First-principles data

Tersoff (force field) predicts that silicon(IV) oxide (SiO2) (I-4) ((110) in-plane biaxial strain of -0.75%) has a volume per atom of 17 Å3/atom. Experiment gives unstrained SiO2 (P3221) a volume of 12.56 Å³/atom (diffraction).

GW (G₀W₀@PBEsol) predicts that Ga3PAs2 (I-4m2) has a calculated electronic band gap of 1.3 eV.

SevenNet-0 (machine-learned potential) predicts that TiRuO4 (P-421m) (+0.5% uniaxial strain parallel to [001]) has a frequency of the lowest Γ-point optical mode (negative values denote imaginary frequencies) of 102.5 cm^-1.

r2SCAN predicts that Nb3Al3C5 (P63/mmc) has a formation energy of -0.4 eV/atom.

CHGNet 0.3.0 (machine-learned potential) predicts that hexagonal nickel sulphide (under +1.2% shear between [11-20] and [1-100]) has a frequency of the lowest Γ-point optical mode (negative values denote imaginary frequencies) of -129.1 cm^-1.

PBE gives HfZrN2F2 (P-4m2) (+1% uniaxial strain parallel to [110]) a calculated minimum direct energy gap of 3.572 eV.

PBE+D3(BJ) gives BaAuTeF (P4/nmm) (remark: without LO-TO splitting) a highest Γ-point phonon frequency of 233 cm^-1.

MACE-MPA-0 (machine-learned potential) predicts that GePb4 (R-3m) has a modulus of rigidity (Hill average) of 5.92 GPa, an aggregate Young's modulus Y (VRH) of 16.63 GPa, a C11 of 37.34 GPa, a C12 of 25.05 GPa, a C13 of 24.76 GPa and a C33 of 40.31 GPa.

PET-OMat-S (machine-learned potential) gives WMo7 (P2/m) (under +2.4% shear between [001] and [010]) an E_strain of 3.063 meV per atom and a shear stress component of 2.571 GPa.

PBE predicts that Pt2Ni2GeSi3 (Pm) (+0.75% uniaxial strain parallel to [100]) has a volume per atom of 14 Å3/atom.

LDA predicts that HfNbO4 (P-4m2) has an electronic density of states near the Fermi level (within about 0.2 eV) of 0.646 states/eV per atom.

PBE gives BiFe2SbO6 (Cm) (+1% biaxial strain in the (100) plane) a longest center-to-vertex distance in the Sb coordination polyhedron of 2.085 Å and a (100) out-of-plane strain of -0.213 %.

PBE gives an isolated sheet of Mo2SSe3 (remark: doubtful) a conduction band minimum below the vacuum level of 4.1 eV.

LDA gives La2MnAlO6 (P4/mmm) (external pressure of 5 GPa) an electronic density of states near the Fermi level (within about 0.2 eV) of 0.132 states/eV per atom.

r2SCAN+SOC predicts that PtNi2GeSi2 (Pmm2) (at 4 GPa) has an electronic density of states near the Fermi level (within about 0.4 eV) of 0.246 states/eV per atom.

PBE+D3 gives Ga3AsSb2 (Imm2) (-2.4% uniaxial strain parallel to [100]) a volume per atom of 27 Å3/atom.

vdW-DF-C09 predicts that CuAu-I ordered InGaAs2 (P-4m2) (+0.75% biaxial strain in the (001) plane) has an E_strain of 0.782 meV per atom and an average in-plane stress (σ_xx + σ_yy)/2 (tensile > 0) of 0.637 GPa.

PBE predicts that MgZnGe2O4 (Pm) has a harmonic mean of the directional hole effective masses of 1.587 m_0.

PBE predicts that an isolated sheet of stannous sulfide (SnS) has a conduction band minimum below the vacuum level of 3.3 eV.

PBEsol predicts that Cu3SbS3 (R3c) has a formation energy of -0.2 eV/atom. As measured, Cu3SbS3 (P21/c) has a formation enthalpy of -0.3243 eV/atom (powder, 298 K, EMF with a Cu+ solid electrolyte).

r2SCAN gives 2H-copper(I) gallium oxide ((0001) in-plane biaxial strain of -1%) a calculated minimum direct energy gap of 2.239 eV. In experiments on unstrained CuGaO2 (Pna21), the band gap is 1.47 eV (powder, diffuse reflectance absorption edge).

PBEsol gives rutile tungsten(IV) oxide (P42/mnm) a C33 of 542.8 GPa, a C44 of 156.0 GPa and a VRH Poisson's ratio of 0.284.

WC gives B2 LuIr (Pm-3m) ((001) in-plane biaxial strain of +0.5%) (remark: doubtful) an electronic density of states near the Fermi level (within about 0.2 eV) of 0.223 states/eV per atom and a Fermi-surface average of v_F of 2.358 10⁵ m/s.

PET-MAD-S 1.6 (machine-learned potential) predicts that Y3ScAl2N6 (Pmmm) has a formation energy of -1.5 eV/atom.